Simulation summary

compound & space group & functional & remark & atomic volume [Å^3/atom] & experimental value \\
\hline
schafarzikite (FeSb$_2$O$_4$) & - & r2SCANh & - & 15.7 & volume 15.60 Å³/atom (diffraction) \\
B2 AuEr & - & PBE0 & - & 22.4 & volume 21.94 Å³/atom (diffraction) \\
tetragonal GaAgTe$_2$ & I$\bar{4}$2d & vdW-DF2 & - & 35.0 & volume 29.51 Å³/atom (diffraction) \\
full-Heusler InHfPd$_2$ & - & BEEF-vdW & - & 18.2 & - \\
monoclinic Rb$_4$GeP$_4$S$_{12}$ & C2/c & HSE & - & 30.1 & volume 27.35 Å³/atom (293 K, diffraction) \\
monoclinic Hg$_3$Cs$_2$I$_8$ & Cm & GGA-PBE & it relaxed far from the starting structure & 52.6 & volume 45.23 Å³/atom (294 K, diffraction) \\
CoP$_3$ skutterudite & - & revTPSS & - & 14.0 & volume 14.33 Å³/atom (diffraction) \\
Na3Sn2ClF6 & R-3c & r2SCANh & - & 16.9 & - \\